DFT results

zinc-blende ZnS (space group F-43m); GW (G₀W₀@PBE); theoretical VBM–CBM gap: 3.39 eV [experiment: band gap 3.54 eV (zincblende, 300 K, direct)]
hexagonal InN; PBEsol+D3(BJ); theoretical VBM–CBM gap: 0.00 eV [experiment: band gap 0.7 eV (photoluminescence)]
cubic CdSe (space group F-43m, cubic); GW (G₀W₀@PBE); theoretical VBM–CBM gap: 1.27 eV [experiment: band gap 1.67 eV (zincblende)]
Al$_{4}$P$_{3}$N (space group P-43m, cubic); LDA; theoretical VBM–CBM gap: 0.49 eV
B1 SrO; PBEsol; theoretical VBM–CBM gap: 3.21 eV [experiment: band gap 5.7 eV]
B3 AlAs, +1.6% biaxial strain in the (111) plane, other dimensions held; GW (G₀W₀@PBE); theoretical VBM–CBM gap: 1.97 eV [experiment: unstrained AlAs (F-43m): band gap 2.13 eV (indirect)]
zinc-blende GaAs; GW (G₀W₀@PBE); theoretical VBM–CBM gap: 1.35 eV [experiment: band gap 1.43 eV (zincblende)]
AlB2-type ZrB$_{2}$, at 10 GPa; PBEsol; theoretical VBM–CBM gap: 0.00 eV
TiSiC2 (space group P3m1); PBE; theoretical VBM–CBM gap: 1.08 eV
rock-salt MgSe (space group Fm-3m, cubic); HSE06; theoretical VBM–CBM gap: 2.69 eV [experiment: MgSe (zincblende, F-43m): band gap 4.0 eV]
ScYN$_{2}$ (space group P4/nmm, tetragonal); AM05; theoretical VBM–CBM gap: 0.00 eV
InAlP2 (space group P3m1), -1.6% biaxial strain in the (0001) plane; GLLB-SC; theoretical VBM–CBM gap: 2.30 eV [experiment: Al0.5In0.5P (alloy, F-43m): smallest direct gap 2.61 eV (film, 6e+17 carriers per cm³, p-type cladding layer in laser structure, photoreflectance)]